DFT results

Within r²SCAN, InPS4 (I-4) is found to have a length of lattice vector a of 5.766 Å and a c-axis lattice parameter of 9.006 Å. In experiments on it, a = 5.6, c = 9.02 Å (structure determination).